First-principles data

Formula & Space group & Case & measured & Functional & Remark & Result \\
\hline
Ba2ZrSnO6 & P4/mmm, no. 123 & +3.6% biaxial (110) strain at constant perpendicular cell length & - & PBEsol & without LO-TO splitting & top optical phonon 696 cm⁻¹ \\
W6CdSnSe6 & P-6, no. 174 & - & - & PET-OMat-S (machine-learned potential) & without LO-TO splitting & top optical phonon 231 cm⁻¹ \\
Ag3Zn3Ge2 & Pmm2 & +2.4% biaxial strain in the (001) plane, other dimensions held & - & r2SCAN & doubtful & energy relative to the unstrained cell 10.13 meV/atom \\
Al2AsP & R-3m, no. 166 & - & - & PBE & - & elastic Debye temperature 454.0 K \\
Nb4Hf4CN7 & Amm2, no. 38 & external pressure of 5 GPa & - & PBEsol & doubtful & density of states within about 0.4 eV of the Fermi level 0.373 states/eV per atom \\
NbSiCSn & Pmm2, no. 25 & - & - & rev-vdW-DF2 & - & volume 17.0 Å³ per atom \\
TiPtS2Se2 & C2/m & - & - & rVV10 & - & energy of formation -0.74 eV per atom \\
Ga2PAs & Cm, no. 8 & (100) biaxial strain, ε = -1% & - & PBEsol & - & volume 21.0 Å³ per atom \\
SnGeSi2O8 & Imm2, no. 44 & (010) biaxial strain, ε = -2% & - & r2SCAN & - & mean electron mass 0.35 electron masses \\
GeSiN2O & P1 & P1 order with 62% unlike pairs & - & LDA & - & energy of formation -1.40 eV per atom \\
InAlN2 & P3m1, no. 156 & [1-100], [0001] shear strain component = +1.2% & - & PBE & - & mean electron mass 0.12 electron masses \\
skippenite (Bi2Se2Te) & R-3m & +1.6% uniaxial strain along [11-20] & unstrained Bi2Se2Te (alloy, R-3m): band gap 0.25 eV (ARPES at 10-80 K) & PBE+D3(BJ) & - & calculated smallest direct gap 0.480 eV \\